DFT results

TiCoAg₂ [P4mm, tetragonal]
functional: PET-OMat-S (machine-learned potential)
volume: 15.8 A^3/atom

wurtzite CdS [P6₃mc, hexagonal], at 1 GPa
functional: PET-OMat-S (machine-learned potential)
volume: 25.7 A^3/atom
experimental value: CdS (P63mc) at ambient pressure: volume = 25.12 Å³/atom (diffraction)

ZnCu₂Ge [Fm3̄m, cubic]
functional: r²SCAN
volume: 13.4 A^3/atom

KNa2CuO2 [I4mm]
functional: DFT-LDA
volume: 15.9 A^3/atom

Ba₃CdO₄ [Pm3̄m, cubic]
functional: GGA-PBEsol
volume: 19.0 A^3/atom

tetragonal YC₂ [I4/mmm, tetragonal], at 3 GPa
functional: SevenNet-0 (machine-learned potential)
volume: 13.7 A^3/atom
experimental value: YC2 (I4/mmm) at ambient pressure: volume = 13.95 Å³/atom (diffraction)

PdIn [Pm3̄m, cubic]
functional: rVV10
volume: 18.6 A^3/atom

C15 ZrZn₂, -1% uniaxial strain along [001]
functional: PET-MAD-S 1.6 (machine-learned potential)
volume: 16.3 A^3/atom
experimental value: unstrained ZrZn2 (Fd-3m): volume = 16.86 Å³/atom (diffraction)